DFT results

compound  space group  theory  result  experimental value
barium copper oxide BaCu2O2  I41/amd  HSE06 hybrid DFT  calculated minimum direct band gap 2.58 eV  -
yttrium beryllium sulfide Y2BeS4  Pnma  HSE06 hybrid DFT  calculated minimum direct band gap 3.44 eV; calculated band gap in the presence of spin-orbit coupling 3.41 eV  -
uranyl sulfate  P21/c  HSE06 hybrid DFT  calculated minimum direct band gap 4.21 eV  -
Ge11S2  Cmcm  HSE06 hybrid DFT  calculated minimum direct band gap 0.63 eV; calculated band gap in the presence of spin-orbit coupling 0.56 eV; density 4.32 g/cm³; ΔE vs. competing phases 35 meV per atom  -
As1 Cs2 P1 Si1  C2/m  HSE06 hybrid DFT  calculated minimum direct band gap 2.31 eV; calculated band gap in the presence of spin-orbit coupling 1.88 eV  -
cesium lithium zirconium sulfide Cs2Li2ZrS4  P42/mcm  HSE06 hybrid DFT  calculated minimum direct band gap 4.11 eV; calculated band gap in the presence of spin-orbit coupling 3.95 eV  -
cesium copper niobium selenide CsCu2NbSe4  Ama2  HSE06 hybrid DFT  calculated minimum direct band gap 2.50 eV; calculated band gap in the presence of spin-orbit coupling 2.46 eV; density 4.75 g/cm³; ΔE vs. competing phases -16 meV per atom  -
NaSrCaInO4  P2/c  HSE06 hybrid DFT  calculated minimum direct band gap 4.37 eV; calculated band gap in the presence of spin-orbit coupling 4.27 eV  -
P1 S3 Sb1  P21/c  HSE06 hybrid DFT  calculated minimum direct band gap 2.77 eV; calculated band gap in the presence of spin-orbit coupling 2.54 eV  -
Cu3Sn2Si3P6  I-43m  HSE06 hybrid DFT  calculated minimum direct band gap 0.53 eV  -
indium monoselenide  P-3m1  HSE06 hybrid DFT  calculated minimum direct band gap 0.99 eV; calculated band gap in the presence of spin-orbit coupling 0.96 eV  InSe (hexagonal layered): smallest direct gap 1.4 eV; InSe (γ): band gap 1.25 eV (direct, bulk)
aluminum tin sulfide Al2SnS4  I4  HSE06 hybrid DFT  calculated minimum direct band gap 2.75 eV  -
Ga1 Ge2 Lu3 Mg2 O12  P1  HSE06 hybrid DFT  calculated minimum direct band gap 5.70 eV  -
orthorhombic chromium molybdate  -  HSE06 hybrid DFT  calculated minimum direct band gap 4.16 eV  -
Cl4 Lu2 S1  Pnna  HSE06 hybrid DFT  calculated minimum direct band gap 5.16 eV  -
copper gallium aluminum telluride Cu4Ga3AlTe8  P-4  HSE06 hybrid DFT  calculated minimum direct band gap 1.25 eV; calculated band gap in the presence of spin-orbit coupling 0.89 eV  CuAl0.25Ga0.75Te2 (alloy, I-42d): band gap 1.34 eV (nanostructure)